DFT results

Mo4W3Nb2 [P-3m1] / hybrid DFT (HSE06) / calculated bandgap 0.00 eV
Cu4Co4Ru [I4/mmm] / hybrid DFT (HSE06) / calculated bandgap 0.00 eV
C16H10ZnN4O2 [P-1], at a pressure of 6 GPa / N12 / calculated bandgap 2.19 eV
C2H7N3S2 [P-1], at a pressure of 3 GPa / DFT (LDA) (remark: doubtful: the cell may not be fully relaxed) / calculated bandgap 1.29 eV
HgBa2P2 [Cmc2_1] / HSEsol / calculated bandgap 0.90 eV
SnPb3Te4 [Cmmm] / WC / calculated bandgap 0.36 eV
ScSiGe [Cmcm], constrained to the ScAlGe lattice / DFT (PBEsol) / calculated bandgap 0.00 eV
Ag3PS4 [I-42m], -1% equibiaxial strain in (001) / PBEsol+D3 / calculated bandgap 1.15 eV; vs experiment: unstrained Ag3PS4 (Pmn21): band gap 2.43 eV (powder, diffuse reflectance)
Mg4SrO5 [C2/m], +4.5% equibiaxial strain in (001) / hybrid DFT (HSE06) / calculated bandgap 4.98 eV
PdRhLa2B2N2 [P-4m2] / hybrid DFT (HSE06) / calculated bandgap 0.00 eV
Ta3YO9 [Pnma], constrained to the LaTa3O9 lattice / HSE12 / calculated bandgap 4.63 eV
AgCo [R-3m], ferromagnetic (11-20) planes stacked antiferromagnetically / DFT (LDA) / calculated bandgap 0.00 eV
TiCaSeO6 [P312] / PBEsol+U / calculated bandgap 2.06 eV
C3H20Cl2N2O5Pt [P-1], at a pressure of 1.5 GPa / GW (G0W0 from r2SCAN) / calculated bandgap 4.68 eV
SnCdPb2Te4 [Cmmm] / hybrid DFT (HSE06) / calculated bandgap 0.00 eV
Sn4Rh [P3_121], at a pressure of 1.5 GPa / hybrid DFT (HSE06) / calculated bandgap 0.00 eV
PtS [P4_2/m], +2% equibiaxial strain in (100) / hybrid DFT (HSE06) / calculated bandgap 1.04 eV; vs experiment: unstrained PtS (P42/mmc): optical gap 0.8 eV (300 K, direct)
Ti3Se4 [P6_3/m] / hybrid DFT (HSE06) / calculated bandgap 0.00 eV; vs experiment: Ti3Se4 (C2/m): band gap 0 eV (metallic, no gap)
UNaK2Br6 [Fm-3m] / SOGGA (remark: doubtful: the gap is so narrow that the bands may be crossed or inverted) / calculated bandgap 0.12 eV
Cs2SnIClBr2 [Pm] / hybrid DFT (HSE06) / calculated bandgap 1.12 eV
Sn2PtSe6 [P-3m1], on the lattice of Sn2PtS6 / LDA+SOC / calculated bandgap 0.00 eV
ZrSc2SrO6 [P4/mmm] / WC / calculated bandgap 1.34 eV
ZnCo6Ge [P4/mmm], spin polarisation off / rev-vdW-DF2 / calculated bandgap 0.00 eV
Pb2Pd2Sr [P4/nmm], constrained to the SrPd2Sn2 lattice / MS2 / calculated bandgap 0.00 eV
Sn2MgO3 [C2/m], -2% equibiaxial strain in (001) / DFT (LDA) / calculated bandgap 1.57 eV
CdTeO4 [Pmn2_1] / PBE0@PBE / calculated bandgap 3.55 eV
Mn5Ni6Si [Immm] / BEEF-vdW / calculated bandgap 0.00 eV
Ga2SbNAs2 [P3m1] / DFT (LDA) / calculated bandgap 0.00 eV
Al2CuS3I [Cm], +3% [100] uniaxial strain / DFT (PBEsol) / calculated bandgap 1.49 eV
La2MgTe4 [R-3m] / rev-vdW-DF2 / calculated bandgap 1.28 eV
GaInFe2Mn4 [Pmmm], constrained to the Mn4Fe2AlGa lattice / DFT (PBEsol) / calculated bandgap 0.00 eV
UVC2 [Pnma], +2.25% uniaxial strain along [001] / DFT (LDA) / calculated bandgap 0.00 eV